Simulation summary

Compound & Space group & System & Functional & Remark & Result & measured \\
\hline
AlCuAuZr & F-43m, cubic & - & MACE-MPA-0 (machine-learned potential) & - & lowest zone-center optical phonon frequency (negative if imaginary) 96.55 cm^-1 & - \\
Al$_6$AsPS$_4$ & C2/m, monoclinic & at the lattice parameters of Sc$_6$AsPS$_4$ & PET-MAD-S 1.6 (machine-learned potential) & without LO-TO splitting & highest optical phonon frequency at Γ 348 cm^-1 & - \\
Al$_4$NAs$_2$Sb & I-4, tetragonal & - & HISS+SOC & - & calculated bandgap energy 0.96 eV & - \\
AgBC4N4 & P-43m & - & HSE06 & - & calculated bandgap energy 5.99 eV & - \\
Cr$_2$Ta & Fd-3m, cubic & - & PET-OMAD-S (machine-learned potential) & without LO-TO splitting & highest optical phonon frequency at Γ 372 cm^-1 & - \\
Ti3MoIr2 & Cmmm & - & r2SCAN & - & cell length a 4.399 Å; unit cell dimension b 13.15 Å; unit cell dimension c 3.104 Å; density 11.54 g/cm^3; average nearest-neighbour interatomic distance 2.670 Å & - \\
InGa2Al & P4/mmm & - & WC & - & ΔH$_f$ 0.07 eV per atom & - \\
ordered GaP$_{0.25}$As$_{0.75}$ & P-4m2, tetragonal & - & PBEsol & - & ΔH$_f$ -0.33 eV per atom & - \\
ordered SrS$_{0.8}$Se$_{0.2}$ & C2/m, monoclinic & - & PBEsol & - & mean atomic volume 27.2 Å³/atom & - \\
Rh$_3$V$_2$ & Immm, orthorhombic & at 4 gigapascals & HSE06 & - & DOS within ~0.2 eV of E$_F$ 0.670 states/eV per atom & - \\
LaAlPAs & R3m & - & r2SCAN & doubtful & m$_e$* 0.95 m_e & - \\
Sn$_2$Au$_2$MgSr & P-3m1, trigonal & - & r²SCAN+SOC & - & DOS within ~0.2 eV of E$_F$ 0.321 states/eV per atom & - \\
PbO$_2$ & I4$_1$/amd, tetragonal & - & HSE06 & - & calculated min. direct gap 1.340 eV & - \\
AuMgRbTe$_2$ & Cmme, orthorhombic & - & PBEsol & without LO-TO splitting & highest optical phonon frequency at Γ 282 cm^-1 & - \\
AsF$_4$ & P1, triclinic & at 3 gigapascals & MACE-MPA-0+D3(BJ) (machine-learned potential) & - & mean atomic volume 13.3 Å³/atom & - \\
ZnLi$_2$Br$_4$ & I-4, tetragonal & - & optB88-vdW & - & elastic constant C$_{44}$ 11.46 GPa; maximum zone-centre vibrational frequency of the computational cell 342.8 cm^-1; polycrystalline Poisson's ratio ν (Hill average) 0.312; polycrystalline longitudinal sound velocity 2.853 km/s; S-wave velocity of the polycrystalline material 1.490 km/s; θ$_D$ from the mean sound velocity 166.2 K & - \\
CdSc$_2$ & Cmcm, orthorhombic & - & vdW-DF-cx & - & DOS within ~0.2 eV of E$_F$ 1.177 states/eV per atom & - \\
Al$_4$As$_3$Bi & Amm2, orthorhombic & - & PET-OMAD-S (machine-learned potential) & - & bulk modulus K 59 GPa & - \\
AgCaSb & P6$_3$mc, hexagonal & - & LDA & - & mean atomic volume 23.0 Å³/atom & AgCaSb (Pnma): volume 24.75 Å³/atom (diffraction) \\
Co$_3$Ir$_5$ & P4/mmm, tetragonal & - & SevenNet-l3i5 (machine-learned potential) & without LO-TO splitting & highest optical phonon frequency at Γ 291 cm^-1 & - \\
ZnMg$_2$Te$_3$ & Cc, monoclinic & - & r2SCAN & without LO-TO splitting & highest optical phonon frequency at Γ 266 cm^-1 & - \\
ordered Al$_{0.5}$Ga$_{0.5}$PO$_4$ & Cm, monoclinic & at the lattice parameters of AlGaV$_2$O$_8$ & HSE06 & - & calculated min. direct gap 3.838 eV & - \\
Hf2Co & I4/mcm & - & PBEsol & - & elastic constant C$_{33}$ 216.3 GPa; elastic constant C$_{44}$ 34.81 GPa; polycrystalline Poisson's ratio ν (Hill average) 0.392 & - \\
CsNaHgS2 & I-4m2 & - & HSE06 & - & ΔH$_f$ -0.88 eV per atom & - \\